Computed values

crystal, symmetry, method, result, measured
VAlB3, Cmcm, r2SCAN, calculated density 4.28 g/cm3; decomposition energy (negative if stable) 137 meV atom⁻¹; cohesive energy Ec 5.71 eV atom⁻¹; density of states at the Fermi energy 0.30 per eV per atom, -
BaMnO4, Pnma, r2SCAN, volume 15 Å3/atom, volume = 15.10 Å³/atom (diffraction)